First-principles data

* trigonal CsAgSnCl<sub>6</sub> [P312, No. 149], (11-20) face, 6.8 Å thick layer: GGA-PBEsol surface energy per unit area 0.2 J/m²
* tetragonal ZrPd<sub>6</sub>Ga [P4/mmm, No. 123], substitutional Ag impurity at the Pd site (next to 2 Ga, 8 Pd and 2 Zr), substituted fraction x = 1/24: HSE06 (remark: doubtful) DOS within ~0.4 eV of E<sub>F</sub> 0.171 states/eV per atom
* orthorhombic La<sub>2</sub>Ti<sub>3</sub>MnB<sub>4</sub> [C222, No. 21]: GGA-PBEsol mean nearest-neighbour (NN) distance of titanium for a coordination number of 4 2.265 angstrom
* Zr<sub>2</sub>ZnAl, (010) thin film, ca. 8 Å thick, in the ordered crystal's own setting, outermost Al sites occupied by Sn: r²SCAN DOS within ~0.2 eV of E<sub>F</sub> 0.973 states/eV per atom
* orthorhombic Se [Cmcm, No. 63], (110) face, 8.7 Å thick layer: PBEsol+D3(BJ) (remark: doubtful) electron work function 4.8 eV [experiment: Se (phase not stated): work function = 5.9 eV (clean surface in vacuum)]
* BaMg5Ni2 [C2/m]: SCAN+rVV10 DOS within ~0.4 eV of E<sub>F</sub> 0.582 states/eV per atom
* trigonal Na<sub>3</sub>Ba<sub>3</sub>PBi<sub>2</sub> [P31m, No. 157], neutral F interstitial, 27-atom simulation cell: r²SCAN calculated widest gap in the density of states around E<sub>F</sub> 0.930 eV, calculated HOMO-LUMO gap 0.000 eV
* Sr2Cu2ZnO2S2 [I4/mmm]: GGA-PBEsol heat of formation -1.5 eV atom⁻¹
* orthorhombic Al<sub>5</sub>PAsSb<sub>3</sub> [Imm2, No. 44]: PET-MAD-S 1.6 (machine-learned potential) lowest Γ-point phonon frequency excluding acoustic modes (imaginary reported as negative) 56.89 cm^-1
* orthorhombic Y<sub>5</sub>ScRh<sub>3</sub>Pd<sub>3</sub> [Imm2, No. 44]: r²SCAN+D3(BJ) (remark: doubtful: it includes the strain energy of another functional's geometry) ΔH<sub>mix</sub> relative to Sc<sub>2</sub>RhPd (Fm-3m) and Y<sub>2</sub>RhPd (Fm-3m) 15.18 meV/atom
* BiGaO3 [Pcca], Al substituting for Ga, 12.5% Al: HSE06 calculated widest gap in the density of states around E<sub>F</sub> 3.196 eV, calculated HOMO-LUMO gap 3.196 eV
* Nb2Rh3Zn [P4/mmm], neutral Nb vacancy, 24-atom cell: r²SCAN DOS within ~0.4 eV of E<sub>F</sub> 0.629 states/eV per atom
* hexagonal ScCuIn [P6<sub>3</sub>/mmc, No. 194], neutral Sc self-interstitial, 36-atom simulation cell: r²SCAN maximum host-atom displacement Δr<sub>max</sub> 1.036 angstrom
* GeSiN2O [Cc]: GGA-PBEsol calculated widest gap in the density of states around E<sub>F</sub> 3.833 eV, calculated HOMO-LUMO gap 3.833 eV
* monoclinic Ti<sub>12</sub>FeCo<sub>3</sub> [C2/m, No. 12]: MACE-MPA-0 (machine-learned potential) volume 15 Å³/atom
* rhombohedral Sn<sub>5</sub>STe<sub>4</sub> [R-3m, No. 166], (11-20) face, 8.8 Å thick layer: LDA (remark: doubtful: it includes the strain energy of another functional's geometry) surface energy per unit area 0.4 J/m²
* triclinic HfW<sub>3</sub>C<sub>4</sub> [P-1, No. 2], substitutional Zr impurity at the W site (site 2 of 2), substituted fraction x = 1/12: rev-vdW-DF2 (remark: doubtful: the cells may differ in a second way, such as a distortion that only some of them made, so their differences needn't come from the stated change) DOS within ~0.4 eV of E<sub>F</sub> 0.294 states/eV per atom
* LaYSc6 [P-6m2]: GGA-PBEsol DOS within ~0.4 eV of E<sub>F</sub> 1.657 states/eV per atom
* Li3LaBi2 [C2/m]: GGA-PBEsol cell length a 8.116 angstrom, length of lattice vector b 4.688 angstrom, c-axis lattice parameter 7.467 angstrom, density 6.753 g/cm³, average nearest-neighbor distance ⟨d<sub>NN</sub>⟩ 2.908 angstrom, mean nearest-neighbour (NN) distance of lanthanum for a coordination number of 14 3.574 angstrom
* Tl4InBr5 [I4/m], (110) surface, 14.6 Å film: r²SCAN calculated lowest direct band-gap energy E<sub>dir</sub> 2.404 eV
* tetragonal InAl<sub>3</sub>As<sub>4</sub> [P-4m2, No. 115], neutral vacant As site (site 5 of 5), relative to the pure elements, supercell of 32 atoms: r²SCAN formation energy E<sub>f</sub> 4.3 eV
* tetragonal Hf<sub>3</sub>FePt<sub>12</sub> [P4/mmm, No. 123]: rMS-RPBEl DOS within ~0.4 eV of E<sub>F</sub> 0.438 states/eV per atom, DOS spin polarization near E<sub>F</sub> -22.66 %, largest local magnetic moment (spin contribution) 3.590 Bohr magnetons
* tetragonal IrNi<sub>2</sub>Zn<sub>4</sub> [I4/mmm, No. 139]: r²SCAN cell length a 5.631 angstrom, c-axis lattice parameter 6.109 angstrom
* hexagonal Fe<sub>3</sub>As [P6<sub>3</sub>/mmc, No. 194]: PBEsol+DMFT largest lasting magnetic moment of any d shell in the paramagnetic regime 1.860 Bohr magnetons, maximum equal-time d-shell moment 2.374 Bohr magnetons, m*/m<sub>band</sub> 5.093
* D022 NbPd3 [I4/mmm], Al substituting for Nb, 1 in 9: r²SCAN DOS within ~0.4 eV of E<sub>F</sub> 0.453 states/eV per atom
* tetragonal PtNiCu<sub>2</sub> [I-4m2, No. 119]: PET-OMat-S (machine-learned potential) heat of formation -0.1 eV atom⁻¹
* orthorhombic Mn<sub>2</sub>PtPd [Pmmm, No. 47]: MS1 (remark: not the ground state) DOS within ~0.2 eV of E<sub>F</sub> 0.276 states/eV per atom, Fermi velocity averaged over the Fermi surface 8.283 10⁵ m/s, DOS spin polarization near E<sub>F</sub> -11.41 %, largest local magnetic moment (spin contribution) 4.044 Bohr magnetons [experiment: Mn2PtPd (alloy, P4/mmm): ordered moment = 4.09 μB (for Mn, 296 K, neutron powder diffraction)]
* hexagonal Hf<sub>3</sub>RhPd<sub>2</sub>Al<sub>3</sub> [P-62m, No. 189]: GGA-PBEsol calculated energy gap 0.0 eV
* BaAgAsTe₃ [P2₁/m], Rb(Ba) defect, 1 of 4 replaced: HSE06 calculated widest gap in the density of states around E<sub>F</sub> 0.556 eV, calculated HOMO-LUMO gap 0.000 eV
* Ca5Zn2Al [Fmmm], neutral Al-on-Zn antisite, 32-atom cell, from the pure elements: PET-OMat-S (machine-learned potential) formation energy E<sub>f</sub> 0.2 eV
* Ba2GeO2Te2 [P21/m], (010) surface, 12.8 Å film: PET-OMAD-S (machine-learned potential) surface energy per unit area 0.2 J/m²
* trigonal Ag<sub>2</sub>TeI<sub>6</sub> [P-31m, No. 162]: rVV10 bulk modulus B 19 GPa